- PbCd2SeTe2 [Cm]: r2SCAN E_f -0.51 eV per atom
- monoclinic AuBr4Tl [C2/m, No. 12], two-dimensional (2D) nanosheet, 1-layer-thick film: r²SCAN+rVV10 E_f -0.60 eV per atom
- orthorhombic AsP3Sc2Ti6 [Amm2, No. 38]: PBEsol E_f -1.11 eV per atom
- rhombohedral PdPt3Se3Te5 [R3, No. 146]: LDA E_f -0.29 eV per atom
- tetragonal NpOS [P4/nmm, No. 129]: r2SCAN (remark: doubtful: it includes the strain energy of another functional's geometry) E_f -2.80 eV per atom
- La3IrPd2Sn3 [P-62m]: PBEsol E_f -0.93 eV per atom
- orthorhombic potassium trisulfide [Cmc21, No. 36]: r2SCAN E_f -0.97 eV per atom [observed: formation enthalpy = -467 kJ/mol (at 298 K, from a table of recommended values)]
- tetragonal AgRuTi4 [P4/mmm, No. 123]: PBEsol E_f -0.29 eV per atom
- orthorhombic GeHf2NbSi2Zr3 [Amm2, No. 38]: PBEsol E_f -0.65 eV per atom
- orthorhombic GeHf2SiTi [Pmc21, No. 26]: PBEsol E_f -0.81 eV per atom
- monoclinic Ag2AsCsPRb3 [Pm, No. 6]: r2SCAN E_f -0.44 eV per atom
- rhombohedral Cd4HgS4Se [R3m, No. 160]: N12 (remark: doubtful: it includes the strain energy of another functional's geometry) E_f -0.45 eV per atom